As measured, C28H12F4I2N2 (P-1) has a volume of 12.53 Å³/atom (293 K, diffraction). r2SCAN+rVV10 predicts that C$_{28}$H$_{12}$F$_{4}$I$_{2}$N$_{2}$ [No. 2] has a volume of 11.7 Å³ per atom.
In the lab, Ca2PtGe3 (P6/mmm) shows a volume of 21.75 Å³/atom (diffraction). r2SCAN gives Ca$_{2}$PtGe$_{3}$ [No. 69] a volume of 22.1 Å³ per atom.
r2SCAN+rVV10 predicts that Ba$_{4}$AsPO [No. 63] has a volume of 31.9 Å³ per atom.
r2SCAN predicts that Y$_{8}$CuAg$_{2}$ [No. 8] has a volume of 28.4 Å³ per atom.
r2SCAN gives Y2Sc2Si2O [I4/mmm] a volume of 19.6 Å³ per atom.
r2SCAN gives Mg$_{3}$NbPt$_{4}$ [No. 123] a volume of 15.7 Å³ per atom.
r2SCAN predicts that Ba3LaSb2O9 [P-3m1] has a volume of 16.0 Å³ per atom.
r2SCAN+rVV10 predicts that RbLiCeBr$_{6}$ [No. 163] has a volume of 35.9 Å³ per atom.
r2SCAN gives MgAu$_{2}$Zn [No. 123] a volume of 16.5 Å³ per atom.
r2SCAN+rVV10 gives Ba2ScMg2Bi4 [C2/m] a volume of 32.4 Å³ per atom.
r2SCAN+rVV10 predicts that RbAgThS$_{3}$ [No. 63] has a volume of 26.8 Å³ per atom.
r2SCAN predicts that Li$_{2}$BrCl [No. 156] has a volume of 22.7 Å³ per atom.
r2SCAN gives Sr2Al3Si [Pmm2] a volume of 26.6 Å³ per atom.
r2SCAN gives LaAu$_{4}$GaAl$_{8}$ [No. 139] a volume of 18.9 Å³ per atom.
r2SCAN gives WPt$_{12}$Al$_{3}$ [No. 123] a volume of 14.9 Å³ per atom.
r2SCAN predicts that Ca$_{3}$Pd$_{4}$Al$_{2}$ [No. 12] has a volume of 21.2 Å³ per atom.
r2SCAN gives Zr$_{3}$Mn [No. 123] a volume of 21.2 Å³ per atom.
r2SCAN predicts that Ta6Co16Ge7 [Fm-3m] has a volume of 12.5 Å³ per atom.
r2SCAN+rVV10 gives C$_{16}$H$_{12}$I$_{2}$MnN$_{8}$ [No. 15] a volume of 12.3 Å³ per atom.
r2SCAN predicts that LiBaPO$_{4}$ [No. 173] has a volume of 14.1 Å³ per atom.
r2SCAN gives La2Mg4PdPt [Amm2] a volume of 23.6 Å³ per atom.
r2SCAN predicts that Ti$_{4}$TaBi$_{2}$ [No. 140] has a volume of 21.4 Å³ per atom.
r2SCAN gives ScTa$_{3}$Fe$_{8}$ [No. 160] a volume of 13.6 Å³ per atom.
r2SCAN gives Zr3TaN2 [Cmcm] a volume of 15.3 Å³ per atom.